- SnSSe in Cc: LAK atomic volume 31 Å³ per atom
- Ta2AlC MAX phase in P63/mmc, hexagonal, (10-10) in-plane biaxial strain of +1.2%: HSE06 atomic volume 14 Å³ per atom
- orthorhombic Ca2SnO4 in Pbam, orthorhombic, pressurized to 3 GPa: LDA atomic volume 12 Å³ per atom [measured: Ca2SnO4 (Pbam) at ambient pressure: volume 13.02 Å³/atom (diffraction)]
- trigonal RbK3Na2P2 in P3m1, trigonal: r²SCAN atomic volume 31 Å³ per atom
- tetragonal Zn4SeSPo2 in I-4, tetragonal: PBEsol+D3 atomic volume 25 Å³ per atom
- tetragonal Ga2SSe2 in I41md, tetragonal: PET-OMat-S (machine-learned potential) atomic volume 29 Å³ per atom
- antiperovskite Ni3ZnC: r2SCAN+rVV10 atomic volume 10 Å³ per atom
- monoclinic In2AlGaTeSe3 in Cm, monoclinic: r²SCAN atomic volume 29 Å³ per atom
- hexagonal RbAgS in P63/mmc, hexagonal: LDA atomic volume 25 Å³ per atom
- monoclinic Ga2AlNAs2 in Cm, monoclinic: PBEsol atomic volume 19 Å³ per atom
- orthorhombic MnFeB2 in Amm2, orthorhombic: r²SCAN atomic volume 8 Å³ per atom
- rhombohedral Ag3O2 in R-3m, rhombohedral: HSE06 atomic volume 18 Å³ per atom
- tetragonal Hf2Ge in I4/mcm, tetragonal, +0.5% [110] uniaxial strain: OFR2 atomic volume 19 Å³ per atom
- monoclinic SrInBi2 in C2/m, monoclinic: r²SCAN atomic volume 31 Å³ per atom
- orthorhombic LiIrNiGa in Imm2, orthorhombic: PBEsol atomic volume 12 Å³ per atom
- tetragonal IrRhPt10 in I4/mmm, tetragonal: PBEsol atomic volume 15 Å³ per atom